First-principles data

We ran GGA-PBEsol on Co_Pt (site 5 of 5) in Cu5Pt7 (space group Pmm2, No. 25) (doped with 4.76% cobalt) and found that its density of states within about 0.4 eV of the Fermi level is 0.785 states/eV per atom, its spin polarisation near the Fermi level is -10.06 % and its largest spin moment on one atom is 1.871 μB.
When the (100) surface of HfRuPtSi2 (space group I-4m2) (5.9 Å film) is calculated with r2SCAN meta-GGA, the density of states within about 0.2 eV of the Fermi level is 0.658 states/eV per atom.
When Bi_Sn (site 5 of 5) in Ge3Si4Sn5 (space group Pm, No. 6) (site fraction 1/10) is calculated with r2SCAN meta-GGA, the lattice constant a is 7.361 Å, the lattice constant b is 4.234 Å, the lattice constant c is 10.33 Å, the mean distance from the doped site to its 4 nearest neighbours is 2.803 Å and the change in volume per atom is 1.313 %.
When Co_Cr in Cr2MgTe4 (space group I4_1/amd, No. 141) (site fraction 1/8) is calculated with PBEsol+DMFT, the largest lasting moment of a d shell in the paramagnet is 3.370 μB and the largest instantaneous moment of a d shell is 3.568 μB.
We ran r2SCAN meta-GGA on Sn_S in AsCu3S4 (space group P-43m, No. 215) (site fraction 1/16) and found that its lattice constant a is 5.314 Å, its mean distance from the doped site to its 4 nearest neighbours is 2.683 Å and its change in volume per atom is 3.224 %.
We ran DD-r2SCANH+SOC on GeHfO8Sn2 (space group Cm, No. 8) and found that its computed widest gap near the Fermi level is 5.784 eV and its computed gap between filled and empty levels is 5.784 eV.
We ran HSE06 hybrid DFT on RuBiPb (space group Fdd2) and found that its computed band gap is 0.00 eV.
When a (100)-oriented surface of Ge2HfTa2 (space group P4/mbm, No. 127) (slab thickness = 6.9 Å) is calculated with r2SCAN meta-GGA, the mean distance to the nearest neighbour is 2.659 Å, the distance between the film's outermost nuclei is 5.539 Å and the shortest distance between two atoms is 2.609 Å.
We ran r2SCAN+D3(BJ)-ATM on Se substituting for P in BaPt2P (space group I41/amd) (1 in 8) and found that its substitution energy is 0.12 eV.
We ran GGA-PBEsol on N4NbTiZr2 (space group P4mm, No. 99) and found that its energy of formation is -1.70 eV per atom.
When a (10-10)-oriented surface of Fe3Ga2Nb (space group P-3m1, No. 164) (slab thickness = 7.1 Å) is calculated with GGA-PBEsol, the surface energy is 2.65 J/m².
When CNbRu (space group P4/nmm, No. 129) is calculated with PET-OMat-S (machine-learned potential), the shear modulus (Hill average) is 125.1 GPa, the Young's modulus (Hill average) is 325.7 GPa, the elastic constant C11 is 386.7 GPa, the elastic constant C12 is 242.9 GPa, the elastic constant C13 is 175.3 GPa and the elastic constant C33 is 513.8 GPa.
When Ru2NiGeSi2 (space group P4/mmm) is calculated with GGA-PBEsol, the density of states within about 0.2 eV of the Fermi level is 0.353 states/eV per atom, the shear modulus (Hill average) is 83.53 GPa, the Young's modulus (Hill average) is 223.8 GPa, the elastic constant C11 is 370.7 GPa, the elastic constant C12 is 150.7 GPa and the elastic constant C13 is 163.5 GPa.
When a (010)-oriented surface of IPtSr2 (space group P2_1/m, No. 11) (slab thickness = 8.9 Å) is calculated with r2SCAN meta-GGA, the work function is 2.40 eV.
When a (11-20)-oriented surface of AlCNbZr (space group P-6m2, No. 187) (slab thickness = 6.3 Å) is calculated with r2SCAN meta-GGA, the surface energy is 2.28 J/m².
We ran EAM (force field) on the (110) surface of W2PtPd3 (space group Pmm2) (4.5 Å film) and found that its surface energy is 1.78 J/m².
We ran PET-OMat-S (machine-learned potential) on TaW4Zr (space group P6_3mc, No. 186) and found that its energy of formation is -0.02 eV per atom.
When a neutral Te-on-Pb antisite (site 2 of 4) in Pb4Cd3S5Te2 (space group P1) (28-atom cell) is calculated with DD-PBE0, the computed widest gap near the Fermi level is 0.763 eV and the computed gap between filled and empty levels is 0.763 eV.
When La2Pt4Si3Sn (space group P-4m2, No. 115) is calculated with HSE06 hybrid DFT, the density of states within about 0.4 eV of the Fermi level is 0.403 states/eV per atom.
When HfPtSi (space group P2_1/m, No. 11) is calculated with r2SCAN meta-GGA, the volume is 16.0 Å³ per atom. When HfPtSi (Pnma) is measured, the volume is 15.91 Å³/atom (diffraction).
When P_As⁰ (site 4 of 4) in As4Ga6InP3 (space group P1, No. 1) (supercell of 28 atoms) is calculated with GGA-PBEsol, the computed widest gap near the Fermi level is 0.676 eV and the computed gap between filled and empty levels is 0.676 eV.
We ran MACE-MPA-0 (machine-learned potential) on Ba2CuIrO6 (space group I4/m, No. 87) and found that its volume is 14.1 Å³ per atom.
We ran r2SCAN meta-GGA on a (10-10)-oriented surface of Ru3V (space group P6_3/mmc, No. 194) (slab thickness = 14.0 Å) and found that its work function is 4.65 eV.
When Ru_Al⁰ (14-fold site) in Al3Rh2Ru (space group P4/mmm, No. 123) (supercell of 24 atoms) is calculated with r2SCAN meta-GGA, the mean outward shift of the defect site's first shell of neighbours is 0.011 Å and the largest shift of a host atom is 0.077 Å.